First-principles data

crystal & space group & case & method & result & experimental value \\
\hline
TiTaMo2 intermetallic & Pmmm & - & HSE06 & lowest Γ-point phonon frequency excluding acoustic modes (imaginary reported as negative) 141.9 1/cm & - \\
magnesium orthotitanate & P-3m1 & - & CAM-B3LYP & calculated min. direct gap 9.374 eV & - \\
Ag4Si (silver silicide) & Cmmm & - & PET-MAD-S 1.6 (machine-learned potential) & E_form 0.2 eV per atom & - \\
NaLi2Sb & R3m & - & PET-OMat-S (machine-learned potential) & bulk modulus B0 18 GPa & - \\
PtSSe & P3m1 & - & rVV10 & calculated band-gap energy 0.0 eV & - \\
nickel monoboride & Pnma & - & TM & near-Fermi-level density of states (DOS, window half-width ≈ 0.2 eV) 0.396 states/eV per atom & - \\
Zn2GeTe4 & I-4 & - & HSEsol & calculated band-gap energy 0.9 eV & - \\
L10 CoPt & P4/mmm & -1% uniaxial strain along [001] & SevenNet-l3i5 (machine-learned potential) & cell volume per atom 14 Å³/atom & unstrained CoPt (P4/mmm): volume 13.34 Å³/atom (diffraction) \\